Ni1 Pt1 Si2 in Pmn2_1, no. 31 by DFT-PBEsol -> volume per atom 13.4 A^3/atom
B1 Fe1 Ni1 in Fmmm, no. 69 by PET-OMat-S (machine-learned potential) -> volume per atom 8.8 A^3/atom
scandium aluminate in R3c, no. 161 by DFT-PBEsol -> volume per atom 9.8 A^3/atom [experiment: ScAlO3 (Pnma): volume = 9.30 Å³/atom (293 K, diffraction)]
Ag1 Cl6 Cs1 K1 Sb1 in F-43m, no. 216 by PBE+D3 -> volume per atom 30.5 A^3/atom
monoclinic KO3Cl in P21/m by DFT-PBEsol -> volume per atom 17.2 A^3/atom [experiment: volume = 17.05 Å³/atom (diffraction)]
Ni2 Pt1 Si6 in P-3m1, no. 164 by SevenNet-l3i5 (machine-learned potential) -> volume per atom 14.2 A^3/atom
tantalum monocarbide in Amm2, no. 38 by DFT-PBEsol -> volume per atom 11.3 A^3/atom [experiment: TaC (Fm-3m): volume = 11.04 Å³/atom (diffraction)]
fluorite cerium(IV) oxide by SevenNet-0 (machine-learned potential) -> volume per atom 13.6 A^3/atom [experiment: volume = 13.20 Å³/atom (diffraction)]
N2 Nb1 Ti1 in P-6m2, no. 187 by DFT-PBEsol -> volume per atom 10.1 A^3/atom
Ga1 In1 N3 Sc1 in P2_1, no. 4 by DFT (LDA) -> volume per atom 13.2 A^3/atom
Co2 Fe1 Pt1 in Pmmm, no. 47 by DFT-PBEsol -> volume per atom 12.0 A^3/atom
ordered Hf1.5Ti0.5SiC3 in P31m, no. 157 by PET-OMAD-S (machine-learned potential) -> volume per atom 13.0 A^3/atom
Co1 Ir1 Ni2 Si4 in Pm, no. 6 by PW91 -> volume per atom 12.9 A^3/atom
Al1 Mg3 in P6_3/mmc, no. 194 by DFT-r2SCAN -> volume per atom 20.5 A^3/atom
ordered K1.5Na0.5Ag4S3 in Cm, no. 8 by DFT-r2SCAN -> volume per atom 22.3 A^3/atom
Mg1 O3 Zn2 in Cmc2_1, no. 36 by DFT-PBE -> volume per atom 12.3 A^3/atom
B2 iron monoaluminide by DFT-PBE -> volume per atom 11.9 A^3/atom [experiment: volume = 12.32 Å³/atom (diffraction)]
S6 Sn1 Ta1 V1 in P312, no. 149 by PBE+D3(BJ) -> volume per atom 19.8 A^3/atom
Bi1 F4 Rb1 in R-3m, no. 166 by DFT-r2SCAN -> volume per atom 18.3 A^3/atom
Al2 Cu1 Ni1 in P4/mmm, no. 123 by DFT-PBE -> volume per atom 12.7 A^3/atom
rocksalt thorium mononitride by r2SCAN+SOC -> volume per atom 17.2 A^3/atom [experiment: volume = 17.01 Å³/atom (diffraction)]
orthorhombic LaScO3 in Pnma by DFT-PBE -> volume per atom 13.6 A^3/atom [experiment: volume = 13.31 Å³/atom (diffraction)]
Mo1 S3 Se3 W2 in Cm, no. 8 by PBE+D3(BJ) -> volume per atom 18.7 A^3/atom
Cr1 Ge1 Te3 in R-3, no. 148 by MACE-MPA-0+D3(BJ) (machine-learned potential) -> volume per atom 26.7 A^3/atom [experiment: volume = 27.36 Å³/atom (270 K, diffraction)]